- Hf4Ti4Si5 in Cmmm, +3% biaxial (001) strain at constant perpendicular cell length: WC DOS near EF (about ±0.4 eV) 0.949 states/eV per atom
- SnSiO4 in C2221, +2% biaxial strain in the (001) plane, other dimensions held: DFT (PBEsol) effective mass of electrons 0.55 m₀
- Ge3Si5C4 in P3m1, at 1.5 GPa: DFT (PBE) atomic volume 15 Å3/atom
- KMnSb in P4/nmm: r²SCAN+rVV10 total magnetic moment per atom 0.0 Bohr magnetons per atom
- hexagonal lanthanum oxysulfide: GW (G0W0 from PBE) computed Eg^dir 4.832 eV
- Ag2CuSn in Pmm2, +3% biaxial (010) strain at constant perpendicular cell length: PBE+D3 computed band gap 0.0 eV
- Mo3ReS5Se3 in Pm, +1.5% biaxial (001) strain at constant perpendicular cell length: PBE+D3(BJ) DOS near EF (about ±0.4 eV) 0.289 states/eV per atom, strain-induced change in total energy 5.253 meV atom⁻¹, direction-averaged in-plane stress σip (positive for tension) 3.274 GPa
- GeP (germanium phosphide), sheet, in-plane strain: +2.4%, biaxial: PW91 (remark: doubtful) harmonic average of the effective mass of holes over crystal directions 1.722 m₀
- SnO2 (tin dioxide) in P3_221: HSE06 hybrid DFT computed Eg^dir 3.433 eV [lab value: SnO2 (P42/mnm): band gap = 3.6 eV (300 K, optical)]
- Li2TaSbO6 in R3: DFT (PBE) effective mass of electrons 0.68 m₀
- BiSbSe3, sheet: PET-OMAD-S+D3(BJ) (machine-learned potential) (remark: without LO-TO splitting) top zone-centre optical mode 216 cm^-1
- SnSSe in P3m1, fixed GeSSe cell: PBE+D3(BJ) elastic stiffness c44 16.99 GPa
- VSn2S6 in P-3m1, at 2 GPa: rev-vdW-DF2 atomic volume 20 Å3/atom
- NiCu2Hg in P4/mmm: PET-OMat-S (machine-learned potential) heat of formation 0.1 eV atom⁻¹
- ZnPtF6 in R-3, -0.5% uniaxial strain parallel to [11-20]: DFT (PBEsol) (remark: doubtful) harmonic average of the effective mass of holes over crystal directions 3.197 m₀
- Ge4ScBi3Te10 in Pm: r2SCAN meta-GGA harmonic average of the effective mass of holes over crystal directions 0.227 m₀
- CuZn in R-3m, under biaxial strain of +2.25% in the (0001) plane: MACE-MPA-0 (machine-learned potential) atomic volume 13 Å3/atom [lab value: unstrained CuZn (Pm-3m): volume = 12.77 Å³/atom (diffraction)]
- wurtzite indium arsenide in P6_3mc: LAK elastic stiffness c11 19.98 GPa, elastic stiffness c12 104.5 GPa, elastic stiffness c13 21.16 GPa, elastic stiffness c33 123.6 GPa, elastic stiffness c44 21.06 GPa
- IrAl2 in P4/mmm, +1.5% uniaxial strain along [110], other dimensions held: revTPSS DOS near EF (about ±0.2 eV) 0.337 states/eV per atom, mean carrier speed at the Fermi energy 8.141 10⁵ m/s
- MgZnO2 in Cm: PBE+D3(BJ) harmonic average of the effective mass of holes over crystal directions 0.869 m₀
- NbWSe4, sheet, fixed NbWS4 cell: DFT (PBEsol) work function 5.4 eV
- TiN (titanium nitride) in I4/mmm: PBE+D3(BJ) total magnetic moment per atom 0.1 Bohr magnetons per atom
- rock-salt MgS in Fm-3m: r2SCAN meta-GGA bulk modulus B 81 GPa [lab value: bulk modulus = 78.9 GPa]
- Mg3FeSi2O8 in Pmc21, +2.25% uniaxial strain along [010]: DFT (PBEsol) (remark: doubtful: the gap is so narrow that the bands may be inverted) effective mass of electrons 3.48 m₀
- HfTiC2 in Pmmn, under biaxial strain of +2.25% in the (010) plane: SevenNet-l3i5 (machine-learned potential) strain-induced change in total energy 19.52 meV atom⁻¹, direction-averaged in-plane stress σip (positive for tension) 11.57 GPa
- HfTiTa2N4 in P2/m: SCAN computed band gap 0.0 eV
- BaSc2TiO6 in R32: HSE06 hybrid DFT computed Eg^dir 3.476 eV
- Zn4SnSiO8 in F-43m: rigid-ion Morse (force field) (remark: without LO-TO splitting) top zone-centre optical mode 918 cm^-1
- PbAs2O6 in P-31m, fixed HgAs2O6 cell: r2SCAN meta-GGA computed band gap 2.2 eV
- TaRuRhCo in Pmmm: DFT (PBEsol) (remark: without LO-TO splitting) top zone-centre optical mode 232 cm^-1
- TaW3S8 in P-6m2: PET-OMat-S (machine-learned potential) (remark: doubtful: it includes the strain energy of another functional's geometry) heat of formation -0.9 eV atom⁻¹
- RuCuAl2 in P4/mmm: DFT (PBEsol) ρ × λ (directional average) 12.10 10⁻¹⁶ Ω m², in-plane ρλ product 12.11 10⁻¹⁶ Ω m², ρ × λ parallel to the c axis 12.09 10⁻¹⁶ Ω m², ν (Hill average) 0.274, aggregate compressional wave velocity VP 6.485 km s⁻¹, S-wave velocity of the polycrystalline material 3.618 km s⁻¹